First-principles data

Within GFN1-xTB (tight binding), CuAu-I Al0.5Ga0.5As is found to have an average volume per atom of 22.8 Å3/atom.
MnCuCo2Pt2Ni2 in No. 123 was studied in GGA-PBE, where its average volume per atom equals 12.7 Å3/atom.
GeY2S4 in No. 119 was studied in GGA-PBEsol, where its average volume per atom equals 22.8 Å3/atom.
Within GGA-PBEsol, paraelectric LN is found to have an average volume per atom of 10.6 Å3/atom. When it is measured, the volume is 10.29 Å³/atom (diffraction).
Within LAK, ScInGaN3 in No. 156 is found to have an average volume per atom of 11.4 Å3/atom.
Within PET-MAD-S 1.6 (machine-learned potential), Zr3Nb2C5 in I4/mmm (at 10 GPa) is found to have an average volume per atom of 11.8 Å3/atom.
silver gallium oxide (AgGaO2) in No. 160 was studied in MACE-MPA-0 (machine-learned potential), where its average volume per atom equals 12.2 Å3/atom. In experiments on AgGaO2 (Pna21), the volume is 13.59 Å³/atom (293 K, diffraction).
Within PET-MAD-S 1.6 (machine-learned potential), Mg3ScAg4 in Im-3m is found to have an average volume per atom of 18.7 Å3/atom.
Within r2SCAN meta-GGA, ScAu2 in No. 139 is found to have an average volume per atom of 18.3 Å3/atom.
HgTe in F-43m was studied in rSCAN, where its average volume per atom equals 35.7 Å3/atom. Measurements on it find a volume of 33.50 Å³/atom (diffraction).
BC2N in No. 17 was studied in SevenNet-0 (machine-learned potential), where its average volume per atom equals 5.9 Å3/atom.
PbHgS2 in No. 166 was studied in GGA-PBEsol, where its average volume per atom equals 22.8 Å3/atom.
AuAl2Bi2 in C2/c (+0.5% uniaxial strain along [001]) was studied in MACE-MPA-0 (machine-learned potential), where its average volume per atom equals 24.5 Å3/atom.
Within r2SCAN meta-GGA, B2 GdMg in No. 221 is found to have an average volume per atom of 28.0 Å3/atom. In experiments on it, the volume is 27.96 Å³/atom (diffraction).
Within vdW-DF2, ordered Sc0.6In0.4N in No. 139 is found to have an average volume per atom of 13.0 Å3/atom.
ordered Co2Ge0.5Si0.5 in No. 26 was studied in GGA-PBEsol, where its average volume per atom equals 10.7 Å3/atom.
ScGe2SbTe5 in P3m1 (+1.5% biaxial strain in the (0001) plane) was studied in rev-vdW-DF2, where its average volume per atom equals 29.7 Å3/atom.
Ga4Al3As7 in No. 8 (Cm ordering, 48% unlike pairs) was studied in GFN1-xTB (tight binding), where its average volume per atom equals 23.0 Å3/atom.
Within PBE+D3(BJ), MoReS3Te in P3m1 is found to have an average volume per atom of 19.1 Å3/atom.
Within SevenNet-0 (machine-learned potential), TiSi2O6 in C2 is found to have an average volume per atom of 15.9 Å3/atom.
Within PET-OMat-S (machine-learned potential), Li2MnCl4 in No. 65 is found to have an average volume per atom of 20.3 Å3/atom.
Within GGA-PBEsol, anti-NiAs-type niobium mononitride is found to have an average volume per atom of 10.6 Å3/atom. In experiments on it, the volume is 10.55 Å³/atom (diffraction).
Within SevenNet-l3i5 (machine-learned potential), Li2NbBiO6 in No. 146 is found to have an average volume per atom of 12.4 Å3/atom.
ZrTiSe4 in I-4m2 (+4.5% biaxial strain in the (001) plane) was studied in PET-OMat-S (machine-learned potential), where its average volume per atom equals 26.8 Å3/atom. As measured, unstrained ZrTiSe4 (P2/m) has a volume of 23.13 Å³/atom (diffraction).
chalcopyrite copper gallium selenide (biaxially strained by +1.5% in the (001) plane) was studied in GGA-PBE, where its average volume per atom equals 22.9 Å3/atom. Measurements on unstrained CuGaSe2 (I-42d) find a volume of 21.76 Å³/atom (293 K, diffraction).
TaWMo2 in No. 10 (biaxially strained by +1% in the (001) plane) was studied in SevenNet-l3i5 (machine-learned potential), where its average volume per atom equals 16.6 Å3/atom.
BiAlPAs in No. 160 was studied in GGA-PBE, where its average volume per atom equals 27.8 Å3/atom.
LaAgOSe in No. 156 was studied in GGA-PBE, where its average volume per atom equals 24.0 Å3/atom.
Within PBE+D3(BJ), InTaCl8 in No. 3 is found to have an average volume per atom of 27.8 Å3/atom.
Within r2SCAN meta-GGA, beta-tin(IV) nitride (+0.75% uniaxial strain parallel to [0001]) is found to have an average volume per atom of 16.7 Å3/atom.
Within GGA-PBEsol, PtNiGeSi in No. 11 (+3% uniaxial strain parallel to [010]) is found to have an average volume per atom of 14.2 Å3/atom.
CuMnO2 in P-1 (at 3 GPa) was studied in CHGNet 0.3.0 (machine-learned potential), where its average volume per atom equals 11.7 Å3/atom. Measurements on CuMnO2 (C2/m) at ambient pressure find a volume of 11.38 Å³/atom (diffraction).